## Mo2S3Te (Cm)
PBE+D3(BJ) results
computed smallest direct gap: 1.252 eV

## Zn4Te2SSe (Amm2)
Stillinger-Weber (force field) results
isotropic aggregate VS: 2.507 km/s
Debye temperature from elastic constants: 286.3 K

## phenacite-type germanium(IV) nitride
PET-MAD-S 1.6+D3(BJ) (machine-learned potential) results
cell volume per atom: 12.2 Å³ per atom

## zinc dichloride(100) surface (Pna2_1), 9.6 Å thick film
TPSS results
E_vac − E_VBM: 7.17 eV

## AlGa(100) surface (C2/m), 14.2 Å thick film
DFT-LDA results
work function: 4.32 eV

## BiNbLi2O6 (R-3)
DFT (PBEsol) results
lattice parameter a: 5.210 Å
length of lattice vector c: 14.31 Å
calculated density: 6.095 g/cm3
mean nearest-neighbour distance: 1.972 Å
minimum atomic pair distance r_min: 1.954 Å

## NbTaN2 (C2)
PET-OMat-S (machine-learned potential) results
cell volume per atom: 11.7 Å³ per atom

## HgCd4S5 (Cm), neutral Hg_i center, 30-atom supercell, elemental reference states
DFT (PBE) results
energy of formation: 2.11 eV

## GeSi2 (P3m1), (11-20) surface, 5.8 Å film, hydrogen-capped
HSE06 hybrid DFT results
E_vac − E_VBM: 5.18 eV

## hafnium germanate(100) surface (Cmmm), 13.1 Å thick film
DFT (PBE) results
mean nearest-neighbour distance: 1.929 Å
height difference between the highest and lowest nuclei in the film: 12.77 Å
minimum atomic pair distance r_min: 1.812 Å

## In3Ag4Au (P-6m2), Cd_In center (next to 12 In), substitution level 1/12
DFT (PBEsol) results
lattice parameter a: 3.031 Å
length of lattice vector c: 19.62 Å
average distance from the dopant site to its 12 nearest neighbors: 3.227 Å
per-atom volume change ΔV/V0: -0.349 %

## Zr2TiC3 (Immm)
DFT (PBEsol) results
electronic density of states near the Fermi level (within about 0.2 eV): 0.157 states/eV per atom

## CsCl-type RuTi(110) surface, 4.4 Å thick film
DFT (PBE) results
surface formation energy: 2.35 J m⁻²

## Ti3CN2 (P-3m1)
DFT (PBE) results
E_f: -1.48 eV/atom

## Mg2AsCl(11-20) surface (R3m), 8.7 Å thick film
HSE06 hybrid DFT results
E_vac − E_VBM: 5.71 eV

## Pb2SSe(100) surface (Pmn2_1), 8.6 Å thick film
r2SCAN meta-GGA results
remark: doubtful: it includes the strain energy of another functional's geometry
surface formation energy: 0.26 J m⁻²

## SnGe(10-10) surface (P6_3mc), 3.7 Å film with H-terminated surfaces
DFT-LDA results
electron affinity: 3.67 eV

## In4Se3S (P3m1), neutral S_Se center (site 3 of 3), 32-atom supercell, elemental reference states
DFT-LDA results
remark: doubtful: it includes the strain energy of another functional's geometry
energy of formation: -0.24 eV

## bismuth(III) sulfide (R-3m), freestanding sheet, 1L nanosheet
r2SCAN+D3(BJ) results
computed band gap Eg: 1.44 eV
experimental value: bulk Bi2S3 (orthorhombic, Pnma): band gap = 1.3 eV

## Cd2HgS3 (P3m1)
DFT (PBE) results
lattice parameter a: 4.206 Å
length of lattice vector c: 10.29 Å

## indium bismuthide(001) surface (P4/nmm), 14.7 Å thick film
PET-OMAD-S (machine-learned potential) results
surface formation energy: 0.24 J m⁻²

## TaW3Mo2 (Cm)
DFT (PBEsol) results
E_f: -0.08 eV/atom

## Bi2SeS2 (Pm)
PBE+D3(BJ) results
lattice parameter a: 7.019 Å
b: 4.057 Å
length of lattice vector c: 9.567 Å
calculated density: 7.046 g/cm3
mean nearest-neighbour distance: 2.796 Å
angle between the a and c axes of the conventional cell: 103.9 deg

## Al5P2As2Sb(010) surface (Imm2), 6.0 Å thick film
DFT-LDA results
surface formation energy: 0.97 J m⁻²

## Pb3Ba(0001) surface (R-3m), 14.2 Å thick film
DFT-LDA results
surface formation energy: 0.51 J m⁻²

## AlGaAs2 (Cm), neutral V_Ga center (site 2 of 3), 36-atom supercell, elemental reference states
DFT-LDA results
remark: doubtful: it includes the strain energy of another functional's geometry
energy of formation: 3.62 eV

## tin(0001) surface (P6_3/mmc), 7.7 Å film with H-terminated surfaces
PBE+D3(BJ) results
electron affinity: 4.41 eV

## TaTiSi4(110) surface (F222), 4.1 Å thick film
r2SCAN meta-GGA results
electronic density of states near the Fermi level (within about 0.2 eV): 0.474 states/eV per atom

## aluminum nitride, freestanding sheet
HSE06 hybrid DFT results
electron affinity: 2.07 eV

## AgScGe(10-10) surface (P-62m), 9.8 Å thick film
r2SCAN meta-GGA results
electronic density of states near the Fermi level (within about 0.2 eV): 0.503 states/eV per atom

## Zr3C2(0001) surface (R-3c), 8.0 Å thick film
DFT (PBEsol) results
mean nearest-neighbour distance: 2.244 Å
height difference between the highest and lowest nuclei in the film: 5.111 Å
minimum atomic pair distance r_min: 2.210 Å

## Al2CoRu(110) surface (Fm-3m), 4.1 Å thick film
PET-OMat-S (machine-learned potential) results
surface formation energy: 2.16 J m⁻²